Computed values

Bi₂Te₂S, neutral Te vacancy in a sheet, supercell size: 35 atoms
functional: PBEsol
conduction band minimum below the vacuum level: 4.48 eV

Pb₃SnI₈ (lead tin iodide), nanosheet
functional: r²SCAN+D3(BJ)
ionization potential: 6.11 eV

PbSi2C3 (Imm2), P substituting for Si, 1 in 10
functional: r2SCAN
remark: doubtful: it includes the strain energy of another functional's geometry
substitution energy: 1.52 eV

SiO2 (Cm)
functional: PBE+D3(BJ)
calculated largest E_g near the Fermi energy: 5.538 eV
calculated ε(lowest unoccupied) − ε(highest occupied): 5.538 eV
experiment: SiO2 (amorphous, fused silica): band gap = 9.0 eV (298 K)

O3-type NaRuO₂
functional: PBE
max. atomic spin moment m_s: 0.679 μ_B

zinc-blende InAs (F-43m), Mg substituting for In, 1 in 16
functional: LDA
remark: doubtful: it includes the strain energy of another functional's geometry
substitution energy: -0.03 eV

ordered WS₁.₅Te₀.₅ (Pmn2₁), nanosheet, thickness 1 layer
functional: PET-OMAD-S+D3(BJ) (machine-learned potential)
formation enthalpy: -0.59 eV atom⁻¹

α-Ti (P6₃/mmc), (0001) face, 9.2 Å thick layer
functional: PBE
work function φ: 4.48 eV
experiment: work function = 4.45 eV ((0001) face)